compound	symmetry	case	method	remark	result	experimental value
BaScAu	P4/nmm	(100) surface, 7.2 Å film	HSE12s+SOC	-	density of states within about 0.2 eV of the Fermi energy 0.966 states/eV per atom	-
Al1 Cu1 Ni6	C2/m	-	PBEsol	doubtful: it relaxed to a cell whose proportions differ from the given one's by over 8%	density of states within about 0.4 eV of the Fermi energy 1.240 states/eV per atom; spin polarisation of the electronic states near the Fermi level -31.87 %; largest atomic spin magnetic moment 0.367 μB	-
Co1 Ga3 Sc1	Pm-3m	Si dopant on a Ga site (14-fold site), 1 in 18	SOGGA	-	density of states within about 0.4 eV of the Fermi energy 0.454 states/eV per atom	-
Cu1 Ge2 Sr1 Zn1	-	film with its surfaces parallel to the (100) planes, about 9 Å thick (on the ordered crystal's own axes), with In for the outermost Zn	HSE06	-	calculated band-gap energy 0.00 eV	-
Cr1 La1 O8 P2	P-3	-	r²SCAN+rVV10	-	largest atomic spin magnetic moment 2.550 μB	-
Au3Cu	Pm-3m	Sb substituting for Au, 1 in 24	PBEsol	-	substitution energy 0.49 eV	-
Ag8AlGa5	Pm	-	HSE06	-	V/N 17.4 Å3/atom	-
Ca2Zn7In	P-4m2	-	rMGGAC	-	density of states within about 0.4 eV of the Fermi energy 0.404 states/eV per atom	-
As1 H3 K3 Na3 P2	R3	-	PET-MAD-S 1.6 (machine-learned potential)	-	K_0 20 GPa	-
Nb1 S8 Ta1 W2	P-6m2	neutral W vacancy, 48-atom cell	TM	-	density of states within about 0.4 eV of the Fermi energy 0.493 states/eV per atom	-
YB4	P4/mbm	(101) surface, 6.9 Å film	LDA	doubtful: it includes the strain energy of another functional's geometry	specific surface energy 2.61 J m-2	-
Mo7 Ta1	P4/mmm	neutral Ta vacancy, 32-atom cell, Ta-rich	PET-MAD-S 1.6 (machine-learned potential)	-	defect formation enthalpy ΔH_f 3.49 eV	-
Hf1 S2 Se2 Ti1	C2/m	-	BEEF-vdW	-	density of states within about 0.4 eV of the Fermi energy 0.350 states/eV per atom	-
Bi2 Cl1 S3 Sc1 Se1	Cm	-	r2SCAN	doubtful: it includes the strain energy of another functional's geometry	energy relative to the composition-weighted average of ScBi2S4Cl and ScBi2Se4Cl in their C2/m forms -3.154 meV/atom	-
Ge2 Ir1 Pt1	P21/m	(001) facet, 18.6 Å film	BEEF-vdW	doubtful: it includes the strain energy of another functional's geometry	specific surface energy 1.41 J m-2	-
Ba1 Bi1 Cd1 P1 Sr1	Cmc21	(010) facet, 17.0 Å film	HISS	-	calculated direct band gap 0.424 eV	-
Hf3 Ni2 Si4	C2/m	As dopant on a Si site (3-fold site), 1 in 12	PBEsol	-	substitution energy 0.82 eV	-
Ga1 In1 Na2 Se4	I-4	(100) facet, 16.8 Å film	BEEF-vdW	-	VBM depth below vacuum 5.74 eV	-
Zr4Co7Ge6	Im-3m	Ag substituting for Zr, 1 in 8	vdW-DF2	doubtful: it includes the strain energy of another functional's geometry	substitution energy 2.75 eV	-
lanthanum monosilicide	Cmcm	-	PBEsol	-	V/N 24.6 Å3/atom	LaSi (Pnma): volume 25.16 Å³/atom (diffraction)
Pb6 Sn1 Te7	R-3	P dopant on a Te site (next to 5 Pb and 1 Sn), 1 in 14	PET-MAD-S 1.6 (machine-learned potential)	-	substitution energy 1.06 eV	-
Cu1 O8 P2 Sr2	C2/m	(001) facet, 18.8 Å film	HISS	not the ground state	CBM depth below vacuum 3.12 eV	-
Cu1 Hf6 Te2	-	film with its surfaces parallel to the (10-10) planes, about 13 Å thick (on the ordered crystal's own axes), with Sn for the outermost Hf	PBEsol	-	density of states within about 0.2 eV of the Fermi energy 0.605 states/eV per atom	-
As1 Sn2 Te1	P-3m1	neutral Sn vacancy (next to 6 Te), 36-atom cell	BEEF-vdW	-	density of states within about 0.4 eV of the Fermi energy 0.453 states/eV per atom	-
Al2 Ga5 N7	R3m	In dopant on a Ga site (site 1 of 5), 5% In	HSE06	-	calculated largest energy gap near the Fermi level 3.277 eV; calculated ε(lowest unoccupied) − ε(highest occupied) 3.277 eV	-
Hf3 In4 O12	P1	-	DSH	-	strong-absorption onset (α = 10 μm⁻¹) 6.027 eV; reflectance at 589 nm 10.32 %; index of refraction n for 589 nm light 1.947; optical extinction coefficient at a wavelength of 589 nm 0.000; index of refraction n for 193 nm light 2.402; optical extinction coefficient at a wavelength of 193 nm 0.216	-
stannite-type Cu2HgSnTe4	-	Ca dopant on a Cu site, 1 in 8	r2SCAN	-	a 6.383 angstrom; unit-cell parameter c 12.41 angstrom; mean distance between the dopant and its 4 nearest neighbours 2.999 angstrom; change in average atomic volume 3.916 %	-
Si1 Ta1 W1	Ima2	-	vdW-DF-cx	doubtful: it includes the strain energy of another functional's geometry	E_form -0.34 eV per atom	-
FeGa3	P42/mnm	Ru substituting for Fe, 1 in 8	optB88-vdW	doubtful: it includes the strain energy of another functional's geometry	substitution energy -0.35 eV	-
Ba1 Bi1 Cu1	I41md	-	r2SCAN	-	a 4.766 angstrom; unit-cell parameter c 16.25 angstrom; mass per unit volume 7.375 g/cc; average distance from each atom to its closest neighbor 3.009 angstrom; shortest interatomic distance 2.725 angstrom	-
silver antimony disulfide	P4mm	(100) facet, 8.2 Å film	r2SCAN	-	specific surface energy 0.22 J m-2	-
H1 Li1 Pd1	P4/mmm	neutral Li vacancy, 48-atom cell, from the pure elements	HSE06	doubtful: it includes the strain energy of another functional's geometry	defect formation enthalpy ΔH_f 0.93 eV	-